Cr2FeGa (No. 216)
functional: PET-OMat-S (machine-learned potential)
polycrystalline longitudinal sound velocity: 5.396 km s⁻¹
isotropic aggregate V_S: 2.949 km s⁻¹
Debye temperature derived from elastic moduli: 426.9 K

TlInSe (C2/m), +1.5% biaxial strain in the (001) plane, other dimensions held
functional: DFT (LDA)
mean density of states in a window of roughly ±0.2 eV centred on E_F: 0.218 states/eV per atom

LaSiTe3 (No. 162)
functional: HSE06+D3
calculated band gap: 1.6 eV

V5Si (No. 65), -1% (001) biaxial strain
functional: DFT-PBEsol
mean atomic volume: 13 Å³ per atom

SrPbTeO6 (No. 149)
functional: MACE-MPA-0 (machine-learned potential)
mean atomic volume: 16 Å³ per atom

Hf6C (No. 162)
functional: r2SCAN+SOC
formation energy: -0.3 eV per atom

Pt4Ag3 (No. 139)
functional: DFT (r2SCAN)
mean atomic volume: 16 Å³ per atom

NbPt8 (No. 139)
functional: OFR2
mean density of states in a window of roughly ±0.2 eV centred on E_F: 0.872 states/eV per atom

Cr3FeCo4 (No. 42)
functional: DFT-PBEsol
mean atomic volume: 10 Å³ per atom

CdH12TeO9 (No. 146)
functional: GW (G₀W₀@HSE06)
calculated band gap: 7.1 eV

CsBH2F2 (P1)
functional: SevenNet-l3i5 (machine-learned potential)
Hill shear modulus: 4.47 GPa
VRH Young's modulus: 11.80 GPa
ω_max(Γ) of the simulation cell: 2345 cm^-1
relative energy E_rel (reference: Imm2 ordering): -1.194 meV per atom
Poisson's ratio (Hill): 0.320
polycrystalline longitudinal sound velocity: 2.491 km s⁻¹

Cs2La2TeSe3 (No. 156)
functional: PBEsol+D3(BJ)
formation energy: -1.8 eV per atom

BC8 Si
functional: DFT (LDA)
min. optical phonon freq. at Γ (imag. as negative): 151.4 cm^-1

BaTaAs2 (P63/mmc)
functional: vdW-DF2
mean density of states in a window of roughly ±0.2 eV centred on E_F: 0.715 states/eV per atom

scheelite-type CaMoO4
functional: hybrid DFT (HSE06)
mean atomic volume: 13 Å³ per atom
measured: volume = 12.99 Å³/atom (298 K, diffraction)

TiNb2Mn3 (P4/mmm), +3.6% uniaxial strain along [001]
functional: vdW-DF
remark: doubtful: the average over energy may be far from the value at the Fermi level itself, and can even change the other way
mean density of states in a window of roughly ±0.2 eV centred on E_F: 0.722 states/eV per atom

Pb5SO8 (No. 14)
functional: HSEsol+SOC
calculated band gap: 3.1 eV

Nb4MoGe3 (I4/mcm)
functional: PET-MAD-S 1.6 (machine-learned potential)
Hill shear modulus: 93.94 GPa
VRH Young's modulus: 238.7 GPa
c11: 327.4 GPa
c12: 112.7 GPa
c13: 94.95 GPa
c33: 304.0 GPa

MgIr2Pb2 (No. 59)
functional: PET-MAD-S 1.6 (machine-learned potential)
remark: without LO-TO splitting
highest Γ-point phonon frequency: 276 cm^-1

VFeCoGa (No. 216)
functional: DFT-PBEsol
mean density of states in a window of roughly ±0.4 eV centred on E_F: 0.866 states/eV per atom
spin polarization ratio near the Fermi energy: 43.23 %
maximum spin magnetic moment on a single atom: 0.544 μB

TaAg5 (C2/m)
functional: hybrid DFT (HSE06)
mean atomic volume: 17 Å³ per atom

MAX-phase Ti2AlN, +1.5% (11-20) biaxial strain
functional: DFT-PBEsol
mean density of states in a window of roughly ±0.2 eV centred on E_F: 0.476 states/eV per atom
strain-induced change in total energy: 5.965 meV per atom
average of the two in-plane principal stresses (tension taken as positive): 5.220 GPa

α-Li6UO6
functional: B1WC
mean atomic volume: 11 Å³ per atom
measured: Li6UO6 (R-3m): volume = 11.35 Å³/atom (diffraction)

Ti4CO2N (P4/mmm)
functional: DFT-PBEsol
mean atomic volume: 10 Å³ per atom

NaBeBi (No. 129)
functional: DFT (r2SCAN)
remark: doubtful: two programs disagree under PBEsol
effective mass of electrons: 0.31 m₀

NaSrPbNbO6 (F-43m)
functional: DFT-PBEsol
effective mass of electrons: 0.29 m₀

Sr3Mn2O5 (No. 71)
functional: DFT (r2SCAN)
mean density of states in a window of roughly ±0.2 eV centred on E_F: 0.132 states/eV per atom
spin polarization ratio near the Fermi energy: 12.35 %
maximum spin magnetic moment on a single atom: 3.398 μB

CaMg3Ti4N8 (No. 1)
functional: DFT (r2SCAN)
mean atomic volume: 13 Å³ per atom

Cd2ZnWO6 (No. 14), +3% [001]/[010] shear strain
functional: PET-MAD-S 1.6 (machine-learned potential)
strain-induced change in total energy: 1.932 meV per atom
shearing stress (τ): 1.820 GPa

Na2SiSe3 (No. 14)
functional: DFT (r2SCAN)
hole effective mass m_h* harmonically averaged over directions: 2.510 m₀

Ti2MnPt2CuIn2 (P-4m2)
functional: hybrid DFT (HSE06)
remark: doubtful
formation energy: -0.5 eV per atom

SnSi3Sb4S4 (P1)
functional: PET-OMat-S+D3(BJ) (machine-learned potential)
bulk modulus K: 22 GPa